Calculated properties

## reidite-type hafnium silicate
DFT (r2SCAN) results
mean atomic volume: 10 Å³ per atom
experiment: HfSiO4 (I41/amd): volume = 10.73 Å³/atom (diffraction)

## Ba$_{2}$MoZnN (P4/mmm, #123)
DFT (LDA) results
remark: doubtful
mean atomic volume: 24 Å³ per atom

## CsBrF (I4/mmm, #139)
PET-MAD-S 1.6 (machine-learned potential) results
mean atomic volume: 31 Å³ per atom

## TiTaNbAl$_{9}$ (Fmm2, #42)
hybrid DFT (HSE06) results
mean atomic volume: 16 Å³ per atom

## B3 magnesium selenide
DFT (PBEsol) results
mean atomic volume: 26 Å³ per atom

## K$_{2}$MgSiS$_{4}$ (I$\bar{4}$2m, #121)
TM results
mean atomic volume: 23 Å³ per atom

## TaVC (P31m)
GAM results
mean atomic volume: 12 Å³ per atom

## ordered K0.25Rb0.75SrBi (I4mm, no. 107)
hybrid DFT (HSE06) results
mean atomic volume: 48 Å³ per atom

## Ra2LaRuO6 (radium lanthanum ruthenium oxide) (No. 225)
r²SCAN+rVV10 results
remark: not the ground state
mean atomic volume: 16 Å³ per atom

## Cs$_{2}$MoOBr$_{5}$ (I4mm, #107)
hybrid DFT (HSE06) results
mean atomic volume: 36 Å³ per atom

## Sr$_{2}$AuSb (Fm$\bar{3}$m, #225)
PET-OMat-S (machine-learned potential) results
mean atomic volume: 31 Å³ per atom

## Bi$_{4}$As$_{2}$S$_{3}$ (P$\bar{3}$m1, #164)
HSE06+D3 results
mean atomic volume: 26 Å³ per atom